Simulation summary

Formula, Space group, Case, Method, Remark, Result, measured
MgSnSe₂, Pmn2₁, -, GGA-PBEsol, doubtful: the cell's symmetry or starting geometry may have kept it from a lower structure, cell volume per atom 28.6 Å³ per atom, -
InB₂As₃, Fmm2, -, rev-vdW-DF2, doubtful, mean density of states in a window of roughly ±0.2 eV centred on EF 0.095 states/eV per atom, -
SbBP₂, P3m1, -, r²SCAN, without LO-TO splitting, highest optical phonon frequency at Γ 641 cm-1, -
BaRhAgAs₂, I-4m2, (001) plane strained biaxially by -1.5%, GGA-PBE, -, cell volume per atom 22.9 Å³ per atom, -
WTi₃Si₄, Pm, -, GGA-PBE, -, formation energy -0.58 eV atom⁻¹, -
epsilon-FeSi, P213, -3% uniaxial strain along [111], SevenNet-0 (machine-learned potential), without LO-TO splitting, highest optical phonon frequency at Γ 419 cm-1, "unstrained FeSi (cubic, P213): highest zone-centre phonon = 466 cm⁻¹ (single crystal, 20 K, infrared reflectivity with Kramers-Kronig analysis)"
ordered Ga₀.₅Al₀.₅Sb, R3m, -, PBE0@PBE, "doubtful: the k-mesh, or the interpolation on it, may be too coarse", calculated VBM–CBM gap 1.49 eV, -
Pb₂ZrHfO₆, I4mm, -, SevenNet-l3i5 (machine-learned potential), -, frequency of the lowest Γ-point optical mode (negative values denote imaginary frequencies) -50.42 cm-1, -
Ba₂ZrPbO₆, Fm-3m, -, r²SCAN+rVV10, -, "calculated direct gap Eg,dir 2.473 eV", -
AgCuSn₈, C222, -, MACE-MPA-0 (machine-learned potential), -, cell volume per atom 25.5 Å³ per atom, -
FeCo₂Ni, C2/m, -, EAM (force field), without LO-TO splitting, highest optical phonon frequency at Γ 308 cm-1, -
NiCr₂O₄, Fd-3m, "ε_[001] = -1.5%, uniaxial", LDA, -, mean density of states in a window of roughly ±0.4 eV centred on EF 0.602 states/eV per atom; spin polarization near EF 85.61 %; largest single-site spin moment (m_max) 2.537 μ_B, "unstrained NiCr2O4 (Fddd): ordered moment = 1.83 μB (for Ni, 2 K, neutron powder diffraction)"
rock-salt HfN, -, "[001] axis strained by -3%, remaining dimensions unchanged", LDA, -, mean density of states in a window of roughly ±0.2 eV centred on EF 0.292 states/eV per atom; Fermi-surface average of vF 11.09 10⁵ m/s, -
TiPtTe₄, P2/m, -, LDA, doubtful: it includes the strain energy of another functional's geometry, formation energy -0.44 eV atom⁻¹, -
Na₂BaNI, P4/mmm, -, GGA-PBEsol, -, bulk elastic modulus 32 GPa, -
CoAl2, Fddd, -, GGA-PBE, -, mean density of states in a window of roughly ±0.4 eV centred on EF 0.621 states/eV per atom, -
ZrTaAl₂, P3m1, -, PET-MAD-S 1.6 (machine-learned potential), -, frequency of the lowest Γ-point optical mode (negative values denote imaginary frequencies) -30.75 cm-1, -
BiCrO₃, R32, "[0001] axis strained by -3%, remaining dimensions unchanged", GGA-PBE, -, largest single-site spin moment (m_max) 3.007 μ_B, "unstrained BiCrO3 (C2/c): ordered moment = 2.55 μB (for Cr, by neutron diffraction)"
MoS₂, -, 2D slab, GGA-PBEsol, -, calculated VBM–CBM gap 1.81 eV, -
Ga₅AlP₆, Cm, "(001)-plane biaxial strain: +2%, cell clamped out of plane", GGA-PBE, -, hole effective mass mh* harmonically averaged over directions 0.230 m₀, -
Hf₄SO₇, P1, "ε_[010] = +1%, uniaxial", LDA, -, hole effective mass mh* harmonically averaged over directions 1.536 m₀; E_strained − E_unstrained 0.592 meV/atom; uniaxial normal stress (compression negative) 1.843 GPa, -
ordered HgSe₀.₂₅Te₀.₇₅, P3m1, -, SevenNet-l3i5 (machine-learned potential), -, formation energy -0.17 eV atom⁻¹, -
trigonal Te, -, "ε_[1-100] = -4.5%, uniaxial", LDA, without LO-TO splitting, highest optical phonon frequency at Γ 126 cm-1, "unstrained Te (hexagonal (trigonal) tellurium, P3121): highest zone-centre phonon = 141.1 cm⁻¹ (Raman)"
Li₂Br₃, R-3c, at a pressure of 4 GPa, GGA-PBEsol, -, calculated VBM–CBM gap 0.00 eV, -